Computed values

zinc-blende TaN by DFT-PBE => volume 13.5 Å3/atom; vs lab value: TaN (P6/mmm): volume 11.28 Å³/atom (diffraction)
YB$_{6}$ (Pm$\bar{3}$m, cubic), +1.5% (001) biaxial strain by DFT-PBEsol => volume 9.9 Å3/atom
NaYS2 (R-3m) by DFT-PBEsol => volume 22.1 Å3/atom; vs lab value: volume 22.49 Å³/atom (302 K, diffraction)
A-type La$_{2}$O$_{3}$, -2.4% axial strain in the [0001] direction by DFT-PBEsol => volume 15.8 Å3/atom; vs lab value: unstrained La2O3 (Ia-3): volume 18.62 Å³/atom (diffraction)
antifluorite Mg$_{2}$Si, +3% axial strain in the [001] direction by PET-OMat-S (machine-learned potential) => volume 21.9 Å3/atom; vs lab value: unstrained Mg2Si (Fm-3m): volume 21.34 Å³/atom (diffraction)
hexagonal HfB$_{2}$, 10 GPa by DFT-PBE => volume 9.6 Å3/atom; vs lab value: HfB2 (P6/mmm) at ambient pressure: volume 9.90 Å³/atom (diffraction)
AlBN2 (P-4m2) by PBE+D3(BJ) => volume 8.0 Å3/atom
Ru4GeSi3 (R3) by PET-OMAD-S (machine-learned potential) => volume 13.2 Å3/atom
C54 NbSi2 (Fddd) by DFT-PBE => volume 14.8 Å3/atom; vs lab value: NbSi2 (P6222): volume 14.60 Å³/atom (diffraction)
MoVC2 (P-3m1) by rSCAN => volume 9.9 Å3/atom
zinc-blende BeSe, 5 GPa by DFT (LDA) => volume 15.6 Å3/atom
MgCaO$_{2}$ (R$\bar{3}$m, rhombohedral) by PET-OMAD-S (machine-learned potential) => volume 11.4 Å3/atom
hcp Re (P6$_{3}$/mmc, hexagonal), +1.2% (0001) biaxial strain by PET-OMAD-S (machine-learned potential) => volume 14.7 Å3/atom; vs lab value: unstrained Re (P63/mmc): volume 14.71 Å³/atom (diffraction)
Ga$_{3}$AlN$_{4}$ (I$\bar{4}$2m, tetragonal) by GFN1-xTB (tight binding) => volume 12.8 Å3/atom
α-Ta$_{2}$C (P$\bar{3}$m1, trigonal), -1.2% (0001) biaxial strain by PET-MAD-S 1.6 (machine-learned potential) => volume 13.6 Å3/atom; vs lab value: unstrained Ta2C (P-3m1): volume 13.77 Å³/atom (293 K, diffraction)
CaAlSiH (P3m1, trigonal), -3% (0001) biaxial strain by PBEsol+D3 => volume 16.0 Å3/atom
LiBC (P6$_{3}$/mmc, hexagonal), +0.5% axial strain in the [1$\bar{1}$00] direction by DFT-PBE => volume 7.7 Å3/atom
cubic AlP by PBEsol+D3 => volume 20.2 Å3/atom
ScInN$_{2}$ (P3m1, trigonal) by DFT-PBEsol => volume 14.7 Å3/atom
AlN by SevenNet-0 (machine-learned potential) => volume 10.6 Å3/atom; vs lab value: volume 10.43 Å³/atom (diffraction)
ZrTaAl$_{2}$ (P4/mmm, tetragonal) by PET-OMAD-S (machine-learned potential) => volume 17.4 Å3/atom
GaAl$_{2}$SbP$_{2}$ (P3m1, trigonal) by r2SCAN+rVV10 => volume 23.0 Å3/atom
ZrMoN$_{2}$ (P$\bar{6}$m2, hexagonal) by DFT-PBE => volume 11.0 Å3/atom
PtAu (P4/mmm, tetragonal) by EAM (force field) => volume 17.0 Å3/atom